Computed values

r²SCAN+rVV10 predicts that Ir1 Ni5 Te12 in C2/m has a V/N of 23.8 Å³ per atom.
r²SCAN+rVV10 predicts that Np3 Pa1 Rb3 S8 in R-3m has a V/N of 30.3 Å³ per atom.
DFT (r2SCAN) predicts that Au1 Ge1 La1 Mg2 in I4mm has a V/N of 22.7 Å³ per atom.
r²SCAN+U gives Cl6 Np1 Sn1 in R-3 a V/N of 30.3 Å³ per atom.
DFT (r2SCAN) gives As2 Ba1 Li2 in I4/mmm a V/N of 22.1 Å³ per atom.
DFT (r2SCAN) gives Ir4 Zr3 in R-3 a V/N of 17.4 Å³ per atom.
DFT (r2SCAN) gives Ag2Cr2O7 in P-1 a V/N of 13.7 Å³ per atom. When it is measured, the volume is 13.74 Å³/atom (diffraction).
DFT (r2SCAN) gives Ga1 Ge1 Pt2 Y1 in P4/nmm a V/N of 18.4 Å³ per atom.
r²SCAN+rVV10 gives BiSb2 in C2/m a V/N of 34.3 Å³ per atom.
DFT (r2SCAN) gives Y2Cu2Al3 in C2/m a V/N of 18.6 Å³ per atom.
DFT (r2SCAN) gives B6 Ni12 Tb1 in R-3m a V/N of 9.9 Å³ per atom. Experiment gives B6 Ni12 Tb1 (Cmc21) a volume of 10.18 Å³/atom (diffraction).
r²SCAN+U predicts that B2 Fe1 Ni1 O6 in R-3 has a V/N of 8.8 Å³ per atom.
r²SCAN+rVV10 gives Bi3 Np1 S8 Tl3 in R-3m a V/N of 28.2 Å³ per atom.
DFT (r2SCAN) gives Mn3 Ni1 Sc2 in C2/m a V/N of 16.0 Å³ per atom.
r²SCAN+U gives Ba2 Cu3 La1 O6 in P4/mmm a V/N of 15.3 Å³ per atom.
DFT (r2SCAN) predicts that Cr2 Li1 Se4 in P2/m has a V/N of 20.2 Å³ per atom.
DFT (r2SCAN) predicts that Cs4 Ge2 O7 Pd1 in P-1 has a V/N of 22.4 Å³ per atom.
DFT (r2SCAN) predicts that V2Fe3 in I4/mmm has a V/N of 12.4 Å³ per atom.
DFT (r2SCAN) gives Ga3 Ho1 Ru1 in Pm-3m a V/N of 17.1 Å³ per atom.
DFT (r2SCAN) gives Mg9 Sr1 Zn3 in C2/m a V/N of 21.7 Å³ per atom.
r²SCAN+rVV10 predicts that C6H4N4S in Pbcn has a V/N of 10.9 Å³ per atom. Measurements on C6H4N4S (Pbcn) find a volume of 11.43 Å³/atom (123 K, diffraction).
DFT (r2SCAN) predicts that CuPO4 in P21/c has a V/N of 11.2 Å³ per atom.
r²SCAN+rVV10 predicts that C18H12N2O in Pc has a V/N of 9.4 Å³ per atom.
r²SCAN+U+rVV10 gives Br6 Cs1 Mn1 Y1 in P312 a V/N of 38.6 Å³ per atom.
DFT (r2SCAN) predicts that Ca3 In1 Pt2 in Immm has a V/N of 24.4 Å³ per atom.
r²SCAN+U+rVV10 gives Bi1 Br8 Cs1 Mn2 in R32 a V/N of 33.9 Å³ per atom.
DFT (r2SCAN) predicts that Mg1 Rh5 Zr4 in P4/mmm has a V/N of 17.2 Å³ per atom.
DFT (r2SCAN) predicts that Cr6 La1 S8 in R-3 has a V/N of 18.5 Å³ per atom.
DFT (r2SCAN) predicts that Au1 Ba1 In1 in P-62m has a V/N of 29.4 Å³ per atom.
DFT (r2SCAN) predicts that Pd4Pt5Zn in P4/mmm has a V/N of 14.9 Å³ per atom.
DFT (r2SCAN) predicts that Nb3 W5 in Im-3m has a V/N of 16.5 Å³ per atom.
r²SCAN+rVV10 gives Br10 Ni1 Sc6 in P-1 a V/N of 26.0 Å³ per atom.